* In2Pt2Sc in #194: r²SCAN density 10.32 g/cm³, energy above competing phases 93 meV/atom, cohesive energy 4.84 eV/atom, states at Fermi level 0.75 per eV per atom
* Cu2SnSiS4 in P3121, gap: HSE06, wavelength: 589, thickness: 500: r²SCAN with independent particles and HSE06's gap spread of the onset of absorption between polarisations 0.03 eV, absorption coefficient at 589 nm 0.00 per μm, limiting solar efficiency of a film 500 nm thick 7.2 %, electronic permittivity by independent particles 7.38
* HfN3Ti2 in #164: r²SCAN volume 10 Å³ per atom
* BrInS (013) surface in #59: r²SCAN surface energy 0.1 J/m²
* C2Mg5N10Sn3 in #166: r²SCAN, of the electrons alone, at long wavelengths birefringence 0.017
* CdCsRbSnTe4 in #43: r²SCAN+rVV10 formation energy -0.8 eV per atom
* GaLiO2 in #8: r²SCAN electron effective mass 0.59 electron masses
* Lu2O2(O2) in C2/m: r²SCAN lattice thermal conductivity in its best direction at 300 K by the Boltzmann equation in r2SCAN 22.57 W/(m K), rise in the lattice thermal conductivity in r2SCAN at 300 K with one isotope of each element 0 %
* Sr3LaTi4N8 in Pmm2: r²SCAN shear modulus 58 GPa, Young's modulus 153 GPa
* Al2Mn3Si4 in #63, double counting: fixed, bands: r2scan, kelvin: 600: r²SCAN+DMFT at 600 K with a fixed double counting (remark: with mostly assumed scattering) paramagnet's electronic thermal conductivity at 600 K by DMFT 6.7 W/(m K)
* Ba3GeO in #176: HSEsol calculated least direct gap 1.05 eV, calculated band gap with spin-orbit coupling 1.02 eV, density 5.55 g/cm³, energy above competing phases 34 meV/atom; vs observed: Ba3GeO (Pnma): optical gap 0.58 eV (at an unstated temperature, by diffuse reflectance, on a polycrystal)
* MgNiO7P2 in #5: r²SCAN+U magnetic moment 0.0 μB per atom
* Fe3Te in Pmmn: r²SCAN (remark: the magnetic order is undecided) magnetic moment 2.0 μB per atom
* Cu4Sn2Sr in #140: r²SCAN, Reuss's bound at 300 K Reuss bulk modulus at 300 K by r2SCAN 77.1 GPa
* α-VO(SO4) in P4/n: r²SCAN+U shear modulus 49.3 GPa, Young's modulus 112 GPa
* CsNaP2Pd (350) surface in #63: r²SCAN+rVV10 surface energy 0.4 J/m²
* ScSeTe3Y in #2, temperature: 600, bands: hse06, carriers: electrons, doping: 19: phonons at Γ and the response to a field (r²SCAN) static permittivity, as AMSET was given it 21.7, polar phonon's effective energy 22 meV
* HHfIr3 in #123: r²SCAN formation energy -0.6 eV per atom
* wurtzite MgTe, wavelength: 355, thickness: 2000, diameter: 50, bias: 3, gap: HSE06, bands: semilocal: HSE06, with r²SCAN's spin-orbit correction calculated band gap in the photodiode 3.32 eV
* Cu3GeS4 (120) surface in #31: r²SCAN+rVV10 work function 5.7 eV
* NaCuIn2Te4 in I-4, temperature: 300: derived from AMSET without the carriers' screening of phonons (r²SCAN's bands fitted to HSE06's, with spin-orbit coupling), and from the phonons' Boltzmann equation (r²SCAN) peak figure of merit with holes at 600 K for the lattice scaled from 300 K 0.74
* Mo2NaO4 in #2: HSE06 formation energy -1.9 eV per atom
* PdSi2Y in #63: r²SCAN+rVV10 formation energy -0.9 eV per atom
* Al2PSe in #164: HSE06 calculated band gap 1.7 eV